Simulation summary

With r²SCAN, we obtain for IrPtAl2 (space group P-3m1, no. 164) (3:3 superlattice) a theoretical band gap of 0.00 eV.
Calculations on B2 NiMn (space group Pm-3m) with HSE yield a volume of 13.0 Å³ per atom. When it is measured, the volume is 13.23 Å³/atom (diffraction).
With DFT-LDA, we obtain for MoSe2F (space group R-3m) (remark: doubtful: the cell's symmetry or starting geometry may have kept it from a lower structure) a density of states within about 0.4 eV of the Fermi level of 0.523 states/eV per atom.
With PET-MAD-S 1.6 (machine-learned potential), we obtain for Cs2Al2BiAsH2 (space group P3m1, no. 156) (1:1 superlattice) a volume of 27.4 Å³ per atom.
With PET-MAD-S 1.6 (machine-learned potential), we obtain for Na2SrCaSb2 (space group P-4m2, no. 115) (3:3 superlattice) a volume of 34.9 Å³ per atom.
Calculations on CsRbC2N2 (space group Pc, no. 7) (2:2 superlattice) with DD-PBE0 yield a median energy of the optical transitions of 15.09 eV.
With HSE, we obtain for Cs2PtH2 (space group I4/mmm, no. 139) a density of 5.682 g/cm³, a mean distance to the nearest neighbour of 2.278 Å, a lattice constant a of 4.505 Å, a lattice constant c of 13.33 Å and a mean distance from Cs to its 5 nearest neighbours of 3.189 Å.
With GGA-PBEsol, we obtain for NiAuSn4 (space group P4/mmm) a density of states within about 0.4 eV of the Fermi level of 0.452 states/eV per atom.
With r²SCAN, we obtain for W2RuAg (space group P4/mmm) a lattice constant a of 3.887 Å, a lattice constant c of 4.058 Å, a density of 15.62 g/cm³, a mean distance to the nearest neighbour of 2.748 Å and a mean distance from Ru to its 12 nearest neighbours of 2.789 Å.
Calculations on VMnCr (space group Cmme, no. 67) (2:2 superlattice) with r²SCAN yield a mean distance from Mn to its 8 nearest neighbours of 2.456 Å.
With DFT-LDA, we obtain for 3R-NbSe2 (space group R3m) a density of states within about 0.4 eV of the Fermi level of 0.742 states/eV per atom.
With r²SCAN, we obtain for Zr2CoNiGe2 (space group Pmc21) (1 + 1 superlattice) a volume of 15.4 Å³ per atom.